First-principles data

## YTiCdSi2 (yttrium titanium cadmium silicide) (space group P3m1, trigonal)
GGA-PBEsol results
average DOS within approximately ±0.4 eV of the Fermi level: 0.532 states/eV per atom
ΔH_mix relative to YTi2Si2 (P-3m1) and YCd2Si2 (P-3m1): -41.15 meV atom⁻¹

## rutile titania
GGA-PBEsol results
mean atomic volume: 10.3 A^3/atom
experimental value: volume 10.41 Å³/atom (diffraction)

## tetragonal lead titanium oxide (space group P4mm, tetragonal)
GGA-PBEsol results
computed bandgap energy: 1.70 eV

## ordered Sn0.25Ge0.25Si0.5O2 (space group P1, triclinic)
GGA-PBEsol results
remark: doubtful: the cell and its end members may not have kept one structure
ΔH_mix relative to GeSiO4 (P21) and SnSiO4 (P21): 10.30 meV atom⁻¹

## ordered Hf0.5Ti0.5B2 (space group P6/mmm, hexagonal), substitutional vanadium on the Ti site, 1 in 4
GGA-PBEsol results
substitution energy E_sub: 1.15 eV

## Zn2SSe (space group P3m1), As substituting for S, under +1% of biaxial strain in the (0001) plane, 1 in 9
HSE results
computed max. energy gap near EF: 1.934 eV
computed E_LUMO − E_HOMO: 0.330 eV
maximum local spin moment: 0.219 μ_B

## HfTiSi4 (space group Amm2), (010) surface, 7.2 Å film
GGA-PBEsol results
WF: 4.55 eV

## Na2Ag3Cl5 (space group C2/m)
GGA-PBEsol results
cell parameter a: 12.90 angstrom
cell length b: 3.925 angstrom
c: 9.408 angstrom
crystal density: 4.359 g/cm3
average nearest-neighbor distance: 2.730 angstrom
∠(a, c) of the conventional cell: 119.0 °

## vanadium(IV) sulfide (space group P-3m1, trigonal)
PBE+D3(BJ) results
mean atomic volume: 16.0 A^3/atom

## Ni2Pt4Ge3 (nickel platinum germanide) (space group Amm2, orthorhombic)
SevenNet-l3i5 (machine-learned potential) results
mean atomic volume: 15.0 A^3/atom

## GST-124, Cd_Sb center (site 1 of 2) in a sheet, 1 in 8
GGA-PBE results
remark: doubtful
WF: 4.99 eV

## ordered W0.5Mo0.5S2 (space group R3m, rhombohedral), F_i[0] center, 24-atom cell, from the pure elements
PBE+D3(BJ) results
E_f: 0.16 eV

## BrClH4Li2O2 (space group P21/m, monoclinic)
HSE06@PBE results
computed bandgap energy: 6.42 eV

## BiGe2SbTe5(010) surface (space group Cm, monoclinic), 9.1 Å film
r²SCAN results
average nearest-neighbor distance: 2.784 angstrom
film thickness (nucleus to nucleus): 6.124 angstrom
shortest nearest-neighbor distance: 2.689 angstrom

## TiNbGa2 (space group Pmmm)
GGA-PBE results
average DOS within approximately ±0.2 eV of the Fermi level: 0.496 states/eV per atom
⟨vF⟩: 4.720 10⁵ m/s

## NaCdP (sodium cadmium phosphide) (space group P63mc, hexagonal)
GGA-PBEsol results
cell parameter a: 4.326 angstrom
c: 9.296 angstrom

## alpha-V2O5 (space group Pmmn)
GGA-PBEsol results
mean atomic volume: 12.6 A^3/atom
experimental value: volume 12.65 Å³/atom (diffraction)

## WMo2S6 (space group Cm), sheet, 2 layers
PBE+D3(BJ) results
energy of cleavage: 0.56 J m⁻²

## 2H-SiC (space group P63mc), (10-10) surface, 13.4 Å film, hydrogen-capped
HSE06@PBE results
computed minimum direct band gap: 3.943 eV
experimental value: bulk SiC (3C, F-43m): smallest direct gap 6.0 eV (298 K)

## ordered Hg0.5Zn0.5Se(11-20) surface (space group R3m, rhombohedral), 8.3 Å film
HSE results
CBM depth below vacuum: 4.19 eV

## rock-salt barium monoselenide(001) surface, 16.7 Å film
PBE0@PBE results
ionization potential: 5.24 eV
experimental value: BaSe (cubic, Fm-3m): ionisation energy 4.7 eV (298 K, photoelectric threshold)

## SSe3SnZr (space group Cm, monoclinic), atomically thin sheet, 2 layers
PBE+D3(BJ) results
average nearest-neighbor distance: 2.633 angstrom
vertical distance between the top and bottom atoms: 9.460 angstrom
avg. interlayer spacing: 6.065 angstrom

## K3NaO8SeTe (space group P3m1, trigonal)
r²SCAN results
crystal density: 3.393 g/cm3
average nearest-neighbor distance: 1.973 angstrom
cell parameter a: 5.948 angstrom
c: 7.584 angstrom
average distance from Se to its 4 nearest neighbors: 1.651 angstrom
average distance from Te to its 4 nearest neighbors: 1.815 angstrom

## ZrHfN2 (space group P-6m2)
GGA-PBEsol results
computed bandgap energy: 0.00 eV